At the DFT-r2SCAN level, AgHg<sub>2</sub>BS<sub>4</sub> (No. 31) shows an electric field gradient V<sub>zz</sub> at B of -0.065 ×10²¹ V/m², a magnitude of the B quadrupole coupling constant of 0.064 MHz and a highest B NQR frequency of 0.037 MHz. According to DFT-r2SCAN, the yttrium iridium germanide Y<sub>6</sub>IrGe<sub>2</sub> (No. 189) has an electric field gradient V<sub>zz</sub> at Ir of 14.2 ×10²¹ V/m², an asymmetry parameter of the electric field gradient at Ir of 0.00, a magnitude of the Ir quadrupole coupling constant of 280 MHz and a highest Ir NQR frequency of 140 MHz. At the r2SCAN with HSE06 band edges level, Pm<sub>Cu</sub> in Cu<sub>3</sub>VTe<sub>3</sub>S (No. 160) (remark: further charges may be stable) shows a ZPL position for electron capture by a center of charge +1 of 0.53 eV, a relaxation energy for electron capture in charge state +1 of 0.06 eV, a luminescence peak if a centre of charge +1 captures an electron radiatively of 0.46 eV and an emission FWHM at room temperature for electron capture in charge state +1 of 0.14 eV. At the DFT-r2SCAN level, the 193Ir Mössbauer spectrum of LaIrPdGa<sub>2</sub> intermetallic (No. 129) shows a Mössbauer quadrupole splitting of iridium of -1.24 mm/s, an electric field gradient V<sub>zz</sub> at Ir of -8.02 ×10²¹ V/m² and an asymmetry parameter of the electric field gradient at Ir of 0.00. At the r2SCAN shifted to the HSE06 gap + SOC level, Bi<sub>3</sub>O<sub>2</sub>Se<sub>3</sub> (No. 139) shows a direct absorption edge (α = 10 μm⁻¹) of 1.35 eV. According to r2SCAN shifted to the HSE06 gap, Au<sub>3</sub>PoO<sub>6</sub> (No. 12) has a 589 nm absorption coefficient due to k-conserving transitions of 29 per μm. According to r2SCAN + SOC, electrons as charge carriers in Bi<sub>4</sub>As<sub>2</sub>S<sub>3</sub> (No. 164) (remark: The undoped crystal's own electrons and holes change the coefficient by 10 μV/K or more up to 10¹⁹ per cm³ at 300 K, up to 10²⁰ at 600 K and up to 10²⁰ at 900 K, and the second set's often at heavier doping and lower temperature too. Those values, of which some even have their sign reversed, hang on the gap, and on giving electrons and holes the same relaxation time. r2SCAN usually makes a gap too narrow. HSE06 gives these bands a gap of 0.10 eV) has a S (600 K, doping 1e+18 cm⁻³) of 41 μV K⁻¹ and a S (600 K, doping 1e+19 cm⁻³) of 13 μV K⁻¹. At the r2SCAN + SOC level, Ni<sub>4</sub>In intermetallic (No. 87) shows a MAE/V of -0.076 MJ/m³ and a magnetocrystalline energy of -0.0073 meV per magnetic atom. At the r2SCAN + SOC level, electrons as charge carriers in bismuth indium sulfide BiInS<sub>2</sub> (No. 15) (remark: The undoped crystal's own electrons and holes change the coefficient by 10 μV/K or more up to 10²¹ per cm³ at 300 K, up to 10²¹ at 600 K and up to 10²¹ at 900 K, and the second set's often at heavier doping and lower temperature too. Those values hang on the overlap, and on giving electrons and holes the same relaxation time. r2SCAN can close a real gap. HSE06 gives these bands no gap) shows a S (300 K, doping 1e+18 cm⁻³) of -1 μV K⁻¹, a S (300 K, doping 1e+19 cm⁻³) of -1 μV K⁻¹ and a S (300 K, doping 1e+20 cm⁻³) of -1 μV K⁻¹. At the r2SCAN+rVV10 level, Sr6Bi2P (P21/c) shows a magnetization M of 0.00 Bohr magnetons per atom. At the DFT-r2SCAN level, YBO<sub>2</sub>Se (No. 36) (at 300 K) shows a frequency below which phonons contribute 50% of κ<sub>L</sub> in 100 nm grains of 111 cm^-1 and a frequency below which phonons contribute 90% of κ<sub>L</sub> in 100 nm grains of 679 cm^-1. According to DFT-r2SCAN, ZrTiNb (I212121) has a nearest-neighbour spacing d(Nb–Nb) of 2.61 Å, a Ti–Nb nearest-neighbor distance of 2.69 Å and a Zr–Ti nearest-neighbor distance of 3.11 Å. According to r2SCAN with HSE06 band edges, Zn<sub>Te</sub> in Zn<sub>2</sub>MoO<sub>4</sub>(TeO<sub>3</sub>) (No. 4) (in the growth that favours it most) has a formation energy in the +3 charge state with the Fermi level at the valence band maximum of -0.38 eV and a formation energy in the +1 charge state with the Fermi level at the valence band maximum of 1.92 eV. According to GW (G0W0@HSE06), Cd3ZnO4 (P-43m) has a calculated minimum vertical gap between the valence and conduction bands of 1.95 eV, a calculated SOC-corrected band gap of 1.92 eV and a calculated min. direct gap (incl. SOC) of 1.92 eV. As measured, Cd3ZnO4 (alloy, Fm-3m) has an optical gap of 2.8 eV. According to DFT-HSE06, Ga on Ge's site in α-GeTe (R3m) has an acceptor ionization energy (0/-1) of 0.00 eV and a (0/-1) defect level below the bottom of the conduction band of 0.73 eV. According to r2SCAN with HSE06 band edges, S<sub>N</sub> in ZnGa<sub>3</sub>ON<sub>3</sub> (No. 1) (site 1a at 0.15 0.33 0.44) (remark: further charges may be stable) has a (+1/0) defect level above the top of the valence band of 2.58 eV.